{"formula": "TaMoBe₄", "sg": "F-43m, No. 216", "xc": "r2SCAN", "magnetic moment [μB/atom]": 0.00}
{"formula": "KLi2S2", "sg": "I4/mmm", "xc": "PBE", "largest atomic moment [μB]": 0.23, "magnetisation [T]": 0.00, "lead of parallel spins over the best other order [meV per magnetic atom]": -10}
{"formula": "Ce₃AcTe₂F₈", "sg": "P3m1, No. 156", "xc": "r2SCAN+U", "calculated least direct gap [eV]": 1.30}
{"formula": "Ca₇Zr₃Sb₂O₁₈", "sg": "P3, No. 143", "xc": "HSE06", "calculated least direct gap [eV]": 5.71}
{"formula": "TiSe2", "sg": "P-3m1", "case": "no spin", "xc": "PBE", "volume [Å³/atom]": 24.4, "lab value": "TiSe2 (P-3m1): volume = 21.80 Å³/atom (diffraction)"}
{"formula": "NaMnFeH7", "sg": "R3m", "xc": "PBE", "magnetic moment [μB/atom]": 0.00}
{"formula": "GdTiSbO₆", "sg": "P312, No. 149", "xc": "r2SCAN", "calculated least direct gap [eV]": 3.47}
{"formula": "TlCuF₃", "sg": "Pm-3m, No. 221", "xc": "r2SCAN", "density [g/cm³]": 7.89, "energy above competing phases [meV/atom]": 39, "cohesive energy [eV/atom]": 3.59, "states at Fermi level [per eV per atom]": 0.21}
{"formula": "Mg₃SiS₄Br₂", "sg": "I4₁/amd, No. 141", "xc": "HSE06", "calculated least direct gap [eV]": 3.04}
{"formula": "BaVN₂Br", "sg": "C222₁, No. 20", "xc": "r2SCAN+rVV10", "density [g/cm³]": 4.99, "cohesive energy [eV/atom]": 5.18}
{"formula": "ZnIn2S4", "sg": "Cmc21", "xc": "PBE", "density [g/cm³]": 4.58, "energy above competing phases [meV/atom]": 133, "cohesive energy [eV/atom]": 3.08, "lab value": "ZnIn2S4 ((III)a layered polytype, R3m): density = 4.42 g/cm³"}
{"formula": "RbN₃", "sg": "R-3m, No. 166", "xc": "r2SCAN+rVV10", "formation energy [eV/atom]": -0.19, "lab value": "RbN3 (I4/mcm): formation enthalpy = -0.42 kJ/mol (298 K)"}